r2SCAN+D3(BJ) gives Mo at the W position (Mo_{W}) (next to 6 S) in WSSe (P6̄m2) (sublattice concentration 1/8) a substitution energy of -0.3 eV.
DFT (r2SCAN) predicts that Ge at the Mn position (Ge_{Mn}) in YMn₃Al₄O₁₂ (Im3̄) (sublattice concentration 1/6) (remark: not the ground state) has an a-axis lattice constant of 7.181 Å, a mean distance between the dopant and its 4 nearest neighbours of 1.924 Å and a per-atom volume change ΔV/V0 of 0.594 %.
hybrid DFT (HSE06) gives an ordered In₀.₅Ga₀.₅P₀.₂₅Sb₀.₇₅(112̄0) slab (P3m1) (thickness t = 8.7 Å) an electron affinity of 3.6 eV.
DFT (r2SCAN) predicts that Li substituting for Al in Nb4AlC3 (P63/mmc) (25% Li) has an a-axis lattice constant of 3.140 Å, a c-axis lattice parameter of 24.61 Å, a mean distance between the dopant and its 12 nearest neighbours of 3.155 Å and a per-atom volume change ΔV/V0 of 1.264 %.
DFT (PBEsol) gives Mg₂CoIrSn₂ (P4̄m2) a bulk modulus K of 87 GPa.
DFT (PBEsol) gives Te substituting for S in Cu2B2SSe3 (C2) (1 in 4) a substitution energy of 1.5 eV.
DFT (PBEsol) gives the (010) surface of Ti5Sb (Cmmm) (19.5 Å film) an average DOS within approximately ±0.2 eV of the Fermi level of 1.446 states/eV per atom.
hybrid DFT (HSE06) predicts that a Nb₃V₄Sn₂(112̄0) slab (P3̄m1) (thickness t = 9.0 Å) (remark: doubtful: it includes the strain energy of another functional's geometry) has a surface formation energy of 2.0 J m-2.
DFT (r2SCAN) gives Mn at the Ti position (Mn_{Ti}) in Ti₂CAs (R3̄m) (sublattice concentration 1/14) a substitution energy of 2.5 eV.
hybrid DFT (HSE06) gives a MnAsSe(001) slab (P2₁/c) (thickness t = 8.0 Å) a theoretical Eg of 0.0 eV.
DFT (r2SCAN) gives a neutral Zn-on-Co antisite in Sc4CoZnGa2 (R-3m) (32-atom cell) an average nearest-neighbor outward relaxation at the defect site of 0.048 Å and a largest displacement of a host atom of 0.054 Å.
r2SCAN+rVV10 predicts that neutral antisite W on the Mo sublattice (W_{Mo}) (site 1 of 2) in ordered W₀.₂₅Mo₀.₇₅Se₁.₅Te₀.₅ (P6̄m2) (36-atom supercell, referenced to the pure elements) has a defect formation energy of 0.4 eV.
DFT (r2SCAN) predicts that Pt₆Pd₄Si₅ (C2) has an average DOS within approximately ±0.4 eV of the Fermi level of 0.320 states/eV per atom.
DFT (PBEsol) predicts that BaPtIn₅ (P4/mmm) has an average DOS within approximately ±0.4 eV of the Fermi level of 0.361 states/eV per atom.
optPBE-vdW predicts that a Pt₃Cu(112̄0) slab (R3̄m) (thickness t = 5.4 Å) (remark: doubtful: it includes the strain energy of another functional's geometry) has a surface formation energy of 2.0 J m-2.
PBEsol+U gives vanadyl molybdate (P4/n) a maximum site-projected spin moment of 0.983 μB. Experimentally, it has an ordered moment of 0.41 μB (for V, 2 K, neutron powder diffraction).